| Compound | Space group | System | Method | Remark | Calculated smallest valence-to-conduction band gap at the same k-point [eV] | observed |
|---|---|---|---|---|---|---|
| Ge$_{13}$Si$_{3}$ | P3m1, no. 156 | - | DFT-PBE | doubtful: the gap is so narrow that the bands may be crossed or inverted | 0.018 | - |
| AgInI2 | - | sheet, -0.8% uniaxial strain along a shortest lattice vector | LAK | - | 2.567 | - |
| GeSiO4 | P21 | on the lattice of SnSiO4 | HSE06@PBE | - | 6.129 | - |
| AsTaF8 | Cmmm | at 1 GPa | HSE06@PBE | - | 4.491 | - |
| HfZrSi2O8 | I-4m2 | - | HSE06@PBE | - | 7.383 | - |
| cubic barium zirconium oxide | Pm$\bar{3}$m, no. 221 | - | HSE06@PBE | - | 5.276 | smallest direct gap = 4.86 eV (cubic perovskite, UV-visible transmittance) |
| magnesium monoxide | Fm$\bar{3}$m, no. 225 | - | GW (G₀W₀@PBE) | - | 6.842 | band gap = 8.0 eV (probably optical gap) |
| wurtzite zinc monoxide | P6$_{3}$mc, no. 186 | - | HSE06@PBE | - | 2.566 | band gap = 3.3 eV (adamantine, 300 K) |